triclinic As2S3 (No. 2), two-dimensional (2D) nanosheet, 1 layer by PBE+D2 → ionization potential (IP) 5.61 eV
B4 MgO, (11-20) slab, 6.6 Å film by DFT (r2SCAN) → ionization potential (IP) 5.87 eV [experimental value: MgO (Fm-3m): ionisation energy 6.7 eV (MIES)]
TiHf2S6, two-dimensional (2D) nanosheet by DFT (LDA) → ionization potential (IP) 6.27 eV
orthorhombic ordered Ge0.5Si0.5O2 (No. 65), (010) slab, 9.2 Å film by DFT-PBEsol → ionization potential (IP) 7.56 eV
anti-CdCl2-type Cs2O (R-3m), (11-20) surface, 10.3 Å film by DFT-PBE → ionization potential (IP) 2.22 eV
Sn3S2Se4, two-dimensional (2D) nanosheet by DFT-PBE → ionization potential (IP) 6.14 eV
trigonal CuInO2 (No. 156), (11-20) slab, 3.5 Å film by DFT-PBE → ionization potential (IP) 5.05 eV
rhombohedral InSe, two-dimensional (2D) nanosheet, 2 layers by PBE+D3 → ionization potential (IP) 5.63 eV
ScAlO3 (C2/m), (100) surface, 18.5 Å film by DFT-PBEsol → ionization potential (IP) 6.47 eV
monoclinic ordered Sn0.25Si0.75 (No. 10), (100) slab, 17.1 Å film, hydrogen-capped by DFT-PBEsol → ionization potential (IP) 4.33 eV
ordered Ga0.5Al0.5N, (100)-oriented slab, about 10 Å thick ({11-20} on the underlying hexagonal axes), with Sc for the outermost Al by DFT-PBE → ionization potential (IP) 4.44 eV
monoclinic ordered InSe0.5S0.5 (No. 6), two-dimensional (2D) nanosheet, 2 layers by hybrid DFT (HSE06) → ionization potential (IP) 6.33 eV
cuprite (Cu2O), (111) slab, 4.9 Å film by HSE03 → ionization potential (IP) 5.88 eV [experimental value: ionisation energy 5.54 eV (cuprite, simple cubic, (111) face, 300 K, photoemission with 6 eV laser light)]
β-HgS, (110) slab, 16.6 Å film by DFT-PBE → ionization potential (IP) 5.49 eV [experimental value: HgS (phase not stated): ionisation energy 5.9 eV (photoelectric threshold)]
monoclinic ordered Hf0.75Zr0.25S1.25Se0.75 (No. 6), two-dimensional (2D) nanosheet, 1 layer by PBE+D3(BJ) → ionization potential (IP) 5.84 eV
orthorhombic SnS (No. 62), (010) slab, 8.0 Å film by PBE0@PBE → ionization potential (IP) 5.85 eV [experimental value: SnS (Pnma): ionisation energy 4.71 eV (single crystal, 300 K, XPS)]
rhombohedral CdCl2 (No. 166), two-dimensional (2D) nanosheet, 2 layers by r²SCAN+D3(BJ) → ionization potential (IP) 8.35 eV
rhombohedral Be3ZnS2Te2 (No. 160), (11-20) slab, 9.6 Å film by hybrid DFT (HSE06) → ionization potential (IP) 5.88 eV
YCN (C2/m), (010) surface, 9.3 Å film by DFT (r2SCAN) → ionization potential (IP) 2.89 eV
monoclinic BiSbSe3 (No. 9), (010) slab, 14.9 Å film by rSCAN → ionization potential (IP) 5.02 eV
TiO2 (Pnma), (001) surface, 13.5 Å film by DFT-PBE → ionization potential (IP) 6.59 eV [experimental value: TiO2 (P42/mnm): ionisation energy 7.57 eV (single crystal, (001) face, UPS work function plus XPS valence-band edge)]
trigonal GeSiCSn (No. 156), (11-20) slab, 3.7 Å film by AM05 → ionization potential (IP) 4.66 eV
AlSb (F-43m), (110) surface, 8.7 Å film by HSE06+D3(BJ) → ionization potential (IP) 5.30 eV [experimental value: ionisation energy 5.15 eV (single crystal, (110) face, photoelectric threshold)]
ordered Hf0.5Zr0.5Se1.25S0.75, two-dimensional (2D) nanosheet by BLYP → ionization potential (IP) 5.57 eV
hexagonal K3Sb (No. 194), (0001) slab, 16.0 Å film by DFT-PBEsol → ionization potential (IP) 2.38 eV [experimental value: K3Sb (phase not stated): ionisation energy 2.6 eV (film, photoelectric threshold energy, photoemission threshold)]
rhombohedral ordered Cd0.5Zn0.5Se0.5Te0.5 (No. 160), (11-20) slab, 8.6 Å film by rev-vdW-DF2+U → ionization potential (IP) 5.70 eV
InGaSe2 (P-3m1), sheet, 1 layer by HSE06@PBE (remark: doubtful) → ionization potential (IP) 6.31 eV
tetragonal PbSn4Se5 (No. 139), (110) slab, 12.0 Å film by DFT-PBE → ionization potential (IP) 4.05 eV
SnSi2Ge3 (Imm2), (010) surface, 18.2 Å film, hydrogen-capped by DFT-PBE → ionization potential (IP) 4.16 eV
TiSnO4 (I-4m2), (100) surface, 5.7 Å film by DFT (r2SCAN) → ionization potential (IP) 6.59 eV
rutile GeO2 (P42/mnm), (001) surface, 7.3 Å film by MS2 → ionization potential (IP) 7.35 eV
Al2TeSe (R3m), sheet, 3 layers by PBE+D3(BJ) (remark: doubtful) → ionization potential (IP) 5.01 eV